Formula  Symmetry  measured  Functional  Theoretical band-gap energy [eV]
YPb3  Pm-3m  band gap 0 eV (L1_2, a metal, no gap)  r2SCAN  0.0
NbCuO3  No. 161  NbCuO3 (phase not stated): band gap 2.0 eV (approximate)  DD-RSH-CAM with spin-orbit coupling  2.3
HgHf2Zr3Ta2O16  P1  -  r2SCAN  3.1
Al2GaN3  No. 58  Al2GaN3 (alloy, P63mc): band gap 4.87 eV (film, optical transmittance and reflectance)  HSE06  4.7